Calculated properties

Q: What does MS1 give for ordered Rb$_{0.5}$Na$_{0.5}$MgP in P4mm?
A: The average electron effective mass is 0.25 m₀.

Q: What does Stillinger-Weber (force field) give for HgZn$_{5}$S$_{4}$Se$_{2}$ in P3m1?
A: The C$_{44}$ is 26.51 GPa, the Poisson's ratio (Voigt–Reuss–Hill average) is 0.340, the polycrystalline longitudinal elastic wave velocity v$_{l}$ is 4.814 km/s, the polycrystalline transverse sound velocity is 2.373 km/s and the Debye temperature (elastic) is 284.5 K.

Task: estimate the r2SCAN meta-GGA result for W2NbIr in P42/mmc (on the lattice of Ta2NbIr).
Answer: mean distance to the closest neighbouring atom 2.640 angstrom and ⟨d$_{NN}$⟩ (W site, 14-fold coordination) 2.987 angstrom

Q: What does HSE06 hybrid DFT give for ScCuIn in F$\bar{4}$3m (remark: without LO-TO splitting)?
A: The top zone-centre optical mode is 212 1/cm.

Q: What does PBEsol+DMFT give for NbCrN in P4/nmm?
A: The calculated E$_{g}$ is 0.00 eV.

Task: estimate the PET-MAD-S 1.6+D3(BJ) (machine-learned potential) result for Zn$_{3}$SeTe$_{2}$ in I$\bar{4}$m2.
Answer: lowest zone-center optical phonon frequency (negative if imaginary) 57.71 1/cm

Task: estimate the DD-r²SCANH result for YCd$_{2}$AsO$_{6}$ in R3.
Answer: calculated direct band gap 4.480 eV

Task: estimate the r2SCAN meta-GGA result for Ba$_{3}$La$_{4}$Se$_{9}$ in R3 (remark: doubtful).
Answer: hole eff. mass (directional harmonic avg.) 1.871 m₀

Task: estimate the GGA-PBEsol result for CaInGe in C2/m.
Answer: mean density of states in a window of roughly ±0.2 eV centred on E$_{F}$ 0.338 states/eV per atom, Hill shear modulus 21.46 GPa, Hill Young's modulus E$_{H}$ 56.17 GPa, Drude plasma energy ħω_p averaged over directions 3.599 eV, direction-averaged ρλ 25.71 10⁻¹⁶ Ω m² and Poisson's ratio (Voigt–Reuss–Hill average) 0.309

Task: estimate the HSE06 hybrid DFT result for NbNiSn in F$\bar{4}$3m (external pressure of 1.5 GPa).
Answer: calculated E$_{g}$ 0.00 eV

Task: estimate the MGGAC result for HfVP in P-62m.
Answer: mean density of states in a window of roughly ±0.2 eV centred on E$_{F}$ 0.298 states/eV per atom, spin polarization near the Fermi level -27.10 % and maximum spin magnetic moment on a single atom 1.380 Bohr magnetons

Task: estimate the r2SCAN meta-GGA result for CsKHgF$_{6}$ in P3m1.
Answer: density 5.081 g/cc, mean distance to the closest neighbouring atom 2.274 angstrom and lattice parameter a 6.123 angstrom

Task: estimate the GGA-PBEsol result for ordered ZnS$_{0.5}$Se$_{0.25}$Te$_{0.25}$ in Pm (uniaxial strain ∥ [100]: -1.6%) (remark: without LO-TO splitting).
Answer: top zone-centre optical mode 319 1/cm

Q: What does HSE06 hybrid DFT give for Na$_{2}$YCuI$_{5}$Br in P1?
A: The lowest zone-center optical phonon frequency (negative if imaginary) is 28.65 1/cm.

Q: What does r2SCAN meta-GGA give for Cs6OSe2 in P-3m1?
A: The density is 4.632 g/cc, the mean distance to the closest neighbouring atom is 3.027 angstrom, the lattice parameter a is 8.038 angstrom, the c lattice constant is 6.224 angstrom and the ⟨d$_{NN}$⟩ (Se site, 12-fold coordination) is 3.920 angstrom.

Task: estimate the GGA-PBEsol result for AgAlGeS4 in I-4.
Answer: Debye temperature (elastic) 270.3 K

Q: What does PET-MAD-S 1.6 (machine-learned potential) give for ordered Mg$_{0.25}$Cd$_{0.5}$Zn$_{0.25}$Se in P3m1?
A: The lowest zone-center optical phonon frequency (negative if imaginary) is 31.46 1/cm, the isotropic average of the lattice thermal conductivity tensor at 300 K is 4.962 W/(m K), the lattice thermal conductivity perpendicular to the c axis at 300 K is 5.421 W/(m K), the c-axis lattice thermal conductivity at 300 K is 4.044 W/(m K) and the mean κ$_{lat}$ of the monoisotopic crystal at T = 300 K is 5.105 W/(m K).

Q: What does r²SCAN+D3(BJ) give for Ba4MgS5 in R-3m (remark: doubtful: it includes the strain energy of another functional's geometry)?
A: The formation energy is -2.27 eV per atom.

Task: estimate the HSE06+D3(BJ) result for ordered WS$_{1.25}$Se$_{0.75}$ in P3m1 (external pressure of 0.5 GPa).
Answer: calculated E$_{g}$ 1.08 eV

Q: What does HSE06 hybrid DFT give for κ-Co$_{3}$AlC in Pm$\bar{3}$m?
A: The calculated E$_{g}$ is 0.00 eV.

Q: What does DFT-LDA give for Zn$_{3}$SbI$_{3}$ in Pm?
A: The average electron effective mass is 0.14 m₀.

In the lab, Ca2CdTeO6 (P21/c) shows a band gap of 3.9 eV (powder, diffuse reflectance).
Task: estimate the DFT-LDA result for Ca$_{2}$CdTeO$_{6}$ in R3.
Answer: calculated direct band gap 2.403 eV

Task: estimate the HSE06 hybrid DFT result for MgYAuGa in F-43m (+1% uniaxial strain along [110]) (remark: doubtful).
Answer: mean density of states in a window of roughly ±0.2 eV centred on E$_{F}$ 0.304 states/eV per atom and average Fermi velocity 8.874 10⁵ m/s

Task: estimate the MACE-MPA-0 (machine-learned potential) result for ScGeS in P4/nmm.
Answer: C$_{44}$ 46.34 GPa, Poisson's ratio (Voigt–Reuss–Hill average) 0.213, polycrystalline longitudinal elastic wave velocity v$_{l}$ 5.804 km/s, polycrystalline transverse sound velocity 3.505 km/s and Debye temperature (elastic) 441.1 K

Task: estimate the GGA-PBEsol result for SrLiBi in I41md (remark: doubtful: the gap is so narrow that the bands may be inverted).
Answer: hole eff. mass (directional harmonic avg.) 0.629 m₀

Q: What does SevenNet-0 (machine-learned potential) give for Mn$_{5}$Al$_{2}$ in R$\bar{3}$m?
A: The bulk modulus K is 122 GPa.

Task: estimate the HSE06 hybrid DFT result for ordered CdSn$_{0.5}$Si$_{0.5}$P$_{2}$ in I$\bar{4}$ (-1.2% biaxial strain parallel to (110)).
Answer: calculated direct band gap 2.047 eV

Q: What does GGA-PBEsol give for Hf$_{2}$TiN$_{2}$ in R$\bar{3}$m (strained +3.38% in shear between [0001] and [1$\bar{1}$00]) (remark: without LO-TO splitting)?
A: The top zone-centre optical mode is 522 1/cm.

Task: estimate the vdW-DF2 result for SrGeS$_{2}$ in R$\bar{3}$m.
Answer: mean atomic volume 26.1 A^3/atom

Q: What does SCAN give for YTi2Ga4 in I4/mmm (remark: doubtful: it includes the strain energy of another functional's geometry)?
A: The formation energy is -0.66 eV per atom.

Task: estimate the GGA-PBEsol result for ordered PbS$_{0.2}$Se$_{0.4}$Te$_{0.4}$ in R3m.
Answer: lattice parameter a 4.381 angstrom, c lattice constant 53.62 angstrom, density 8.278 g/cc and mean distance to the closest neighbouring atom 3.062 angstrom

Q: What does GGA-PBEsol give for LiBa$_{2}$TiO$_{6}$ in Fm$\bar{3}$m?
A: The lowest zone-center optical phonon frequency (negative if imaginary) is 112.4 1/cm.